First-principles data

According to r²SCAN, rutile GeO2 (P42/mnm) (+0.8% uniaxial strain along [110]) has a volume per atom of 9.4 Å³/atom. As measured, unstrained GeO2 (P42/mnm) has a volume of 9.23 Å³/atom (diffraction).
According to GGA-PBEsol, Ni₇Cu (Fm-3m) (on the lattice of Pd7Cu) has a magnetic moment of 0.59 μ_B/atom.